First-principles data

Q: What does optB86b-vdW give for trigonal NbTiZrN3 (P312, #149)?
A: The volume is 11 Å³/atom.

Task: estimate the HSE06 result for Fe2Si (P-3m1) (+1% biaxial strain in the (0001) plane) (remark: doubtful: the cells may be in different spin or electronic states, so their differences needn't come from the stated change).
Answer: volume 12 Å³/atom

Q: What does PET-OMat-S (machine-learned potential) give for orthorhombic ZnHgMgTe3 (Pmm2, #25)?
A: The volume is 34 Å³/atom.

Task: estimate the SevenNet-l3i5 (machine-learned potential) result for monoclinic Ti2HfScO4 (P2/m, #10).
Answer: volume 11 Å³/atom

Task: estimate the PBEsol result for rhombohedral GaTiN2 (R3m, #160).
Answer: volume 12 Å³/atom

Q: What does r2SCAN give for orthorhombic CoB (Cmcm, #63)?
A: The volume is 8 Å³/atom.
Experiment gives CoB (Pnma) a volume of 7.86 Å³/atom (diffraction).

Task: estimate the r2SCAN result for rhombohedral In4N3Sb (R3m, #160).
Answer: volume 20 Å³/atom

Task: estimate the vdW-DF3-opt1 result for orthorhombic VKBrCl5 (Imm2, #44).
Answer: volume 27 Å³/atom

Q: What does r2SCAN give for tetragonal GaCuBa (P4/nmm, #129) (remark: doubtful: it relaxed to a cell whose proportions differ from the given one's by over 8%)?
A: The volume is 30 Å³/atom.

Task: estimate the PBEsol result for orthorhombic ordered BaS0.25Se0.75 (Cmmm, #65) ((100)-plane biaxial strain: +1.2%).
Answer: volume 35 Å³/atom

Task: estimate the r2SCAN result for orthorhombic ordered AlAs0.25P0.75 (Pmm2, #25).
Answer: volume 21 Å³/atom

Q: What does r2SCAN give for NbCoSi (P4/nmm)?
A: The volume is 13 Å³/atom.